[r2SCAN+rVV10] In3Ag5 in P3m1, no. 156, neutral missing silver atom (site 4 of 5), 32-atom supercell, Ag-rich conditions: formation energy E_f = 0.7 eV
[GGA-PBEsol] hexagonal perovskite NiBaO3, silicon at the oxygen position, substitution level 1/18: ΔE_sub = 1.3 eV
[vdW-DF-cx] AuK2I2Br3 in P1, no. 1 (remark: doubtful: it includes the strain energy of another functional's geometry): ΔH_mix relative to K2AuI5 (C2/m) and K2AuBr5 (C2/m) = -5.693 meV atom⁻¹
[HSE] Al2NP in P-4m2, no. 115, carbon at the nitrogen position, substitution level 1/8 (remark: doubtful: it includes the strain energy of another functional's geometry): ΔE_sub = 3.1 eV
[HSE] Sr2GeO4 in P2_1/c, no. 14: volume per atom = 15 Å^3/atom
[DFT-LDA] AuZr4As in P4/mcc, no. 124, (101) slab, 6.3 Å thick film: mean density of states in a window of roughly ±0.2 eV centred on EF = 1.246 states/eV per atom
[PBEsol+DMFT] In3AgRh2Y3 in P31m, no. 157, neutral missing indium atom, supercell size: 27 atoms: max. long-lived d moment (PM state) = 0.047 Bohr magnetons, highest instantaneous on-site magnetic moment of the d electrons = 1.170 Bohr magnetons
[GGA-PBEsol] Ta2PtAl3 in P63/mmc: volume per atom = 15 Å^3/atom
[r²SCAN] GeSc2Te4 in I-4m2, no. 119, (100) slab, 8.7 Å thick film: E_surf = 0.3 J/m²
[r²SCAN] LaNiGa in P63/mmc, (11-20) surface, 6.4 Å film: mean density of states in a window of roughly ±0.2 eV centred on EF = 0.976 states/eV per atom
[vdW-DF3-opt1] Pd5Al3 in Pbam, Ni substituting for Al (8-fold site), 1 in 12: mean density of states in a window of roughly ±0.4 eV centred on EF = 0.294 states/eV per atom
[r2SCAN+D3(BJ)-ATM] Y3Cu2Al in P4/mmm, (110) surface, 9.7 Å film: E_surf = 1.3 J/m²
[r²SCAN] ZnCuNiRh in F-43m, no. 216, (110) slab, 8.2 Å thick film: magnetic moment per atom = 0.2 μB per atom
[r²SCAN] AgTi2 in I4/mmm, no. 139, copper at the titanium position, substitution level 1/18: ΔE_sub = 0.7 eV
[SOGGA] wurtzite InAs, silicon at the indium position, substitution level 1/18 (remark: doubtful: it includes the strain energy of another functional's geometry): ΔE_sub = 0.8 eV
[HSE] BiScSe in P4/nmm, no. 129, (110) slab, 10.8 Å thick film (remark: doubtful: it includes the strain energy of another functional's geometry): E_surf = 0.3 J/m²
[PBEsol+U+SOC] NiCdRb2F6 in Fm-3m, no. 225 (remark: not the ground state): magnetic moment per atom = 0.2 μB per atom
[r2SCAN+SOC] Mo3Ti in Fm-3m, no. 225, (110) slab, 6.6 Å thick film: mean density of states in a window of roughly ±0.2 eV centred on EF = 1.109 states/eV per atom
[r²SCAN] Mn2Fe5Co in P-6m2: mean density of states in a window of roughly ±0.2 eV centred on EF = 0.915 states/eV per atom, spin polarization near EF = -68.00 %
[PET-MAD-S 1.6 (machine-learned potential)] SnLa3Sb2 in Immm, no. 71: lowest zone-centre optic mode frequency (negative when imaginary) = 58.11 cm^-1
[HSE] SnPb2SeTe2 in P3m1, no. 156, (11-20) slab, 6.7 Å thick film: theoretical band gap = 0.9 eV
[GGA-PBEsol] rock-salt SrS in Fm-3m: Voigt–Reuss–Hill shear modulus = 34.62 GPa, E_VRH = 85.38 GPa, c11 = 122.8 GPa, c12 = 18.56 GPa, c44 = 26.18 GPa, highest Γ-point phonon frequency of the simulation cell = 217.4 cm^-1
[GGA-PBEsol] GaZnPdRh in F-43m, no. 216, (110) slab, 8.5 Å thick film (remark: doubtful): mean density of states in a window of roughly ±0.2 eV centred on EF = 0.381 states/eV per atom
[GGA-PBEsol] CaAg2Zn9 in C2/m: mean density of states in a window of roughly ±0.4 eV centred on EF = 0.218 states/eV per atom
[r2SCAN+D3(BJ)] Ti2Pt2S3Se5 in Pm, neutral S vacancy (site 2 of 3), 24-atom cell: mean outward relaxation of the nearest neighbours around the defect = 0.049 Å, max. displacement of host atoms = 0.085 Å
[r²SCAN] infinite-layer CuCaO2: lattice constant a = 3.834 Å, unit cell dimension c = 3.163 Å [lab value: a = 3.853, c = 3.177 Å (powder)]
[GGA-PBEsol] SnNiPtSc in F-43m, no. 216, neutral antisite tin on the platinum sublattice, supercell size: 32 atoms: mean density of states in a window of roughly ±0.4 eV centred on EF = 0.511 states/eV per atom
[OFR2] FeSi-type TcSi, neutral missing silicon atom, supercell size: 32 atoms: mean density of states in a window of roughly ±0.4 eV centred on EF = 0.747 states/eV per atom
[PET-OMAD-S (machine-learned potential)] Y2HfN3 in I4/mmm: bulk modulus B = 203 GPa
[HSE] Sn6Fe4Y in I-42m, no. 121, (001) slab, 14.1 Å thick film: mean density of states in a window of roughly ±0.2 eV centred on EF = 0.321 states/eV per atom, spin polarization near EF = -24.66 %, largest local magnetic moment (spin contribution) = 3.020 Bohr magnetons
[rVV10] beta-GaS in P63/mmc, Cd substituting for Ga, 1 in 16 (remark: doubtful: the moment doesn't fit the electron count, so bands are partly filled on this k-mesh): net magnetic moment of the simulation cell (spin only) = 0.535 Bohr magnetons, largest local magnetic moment (spin contribution) = 0.049 Bohr magnetons
[HSE] AgPtZr4 in P4/mmm, no. 123, (110) slab, 9.4 Å thick film: theoretical band gap = 0.0 eV